With PBE+U, we obtain for tetragonal BaEu2Rh4Ge16 (space group I4/mmm, #139) a net magnetization of 0.60 Bohr magnetons per atom.
In the lab, unstrained MgO (rock salt, Fm-3m) shows a band gap of 7.83 eV. With HSE06@PBE, we obtain for MgO (space group Fm-3m) (-1.6% biaxial strain in the (001) plane) a computed minimum direct band gap of 6.409 eV.
With optB88-vdW, we obtain for Ga3B3N4Sb2 (space group P3m1) a density of electronic states g(E) within roughly 0.4 eV on either side of the Fermi level of 0.183 states/eV per atom.
Calculations on monoclinic ordered MoS1.75Se0.25 (space group Cm, #8) with PBE+D3(BJ) (remark: doubtful) yield an electron band mass of 0.58 m0.
Calculations on an atomically thin sheet of stannous oxide with r2SCAN yield an EA of 2.39 eV.
With PBE, we obtain for trigonal Ba2SrZr2SnO9 (space group P3m1, #156) (under biaxial strain of +2% in the (0001) plane, other dimensions fixed) a hole conductivity effective mass (directional harmonic mean) of 1.270 m0 and a mean in-plane stress σ_∥ (positive = tensile) of 6.352 GPa.
Calculations on Li12TeMoN8 (space group P-4m2) with PBEsol yield an atomic volume of 9.9 Å^3/atom.
With PET-OMat-S (machine-learned potential), we obtain for trigonal lanthanum yttriate (space group P3m1, #156) ((0001)-plane biaxial strain: +2.4%) a ΔE vs. the undeformed cell of 12.27 meV/atom and a mean in-plane stress σ_∥ (positive = tensile) of 5.130 GPa.
With PBEsol, we obtain for LiLaIn6 (space group P4/mmm) (+2% uniaxial strain along [110]) a computed E_g of 0.00 eV.
With HSE06@PBE, we obtain for trigonal ordered CdS0.5Se0.5 (space group P3m1, #156) (under biaxial strain of +2.25% in the (11-20) plane, other dimensions fixed) a computed E_g of 1.40 eV.
As measured, unstrained CrO3 (Ama2) has a volume of 14.71 Å³/atom (diffraction). With PET-OMat-S+D3(BJ) (machine-learned potential), we obtain for CrO3 (space group Ama2) (-1.2% biaxial strain in the (001) plane) an atomic volume of 14.4 Å^3/atom.
Calculations on a sheet of MgCdBr4 with PBE (remark: without LO-TO splitting) yield a highest phonon wavenumber at q = 0 (without LO–TO splitting) of 266 cm-1.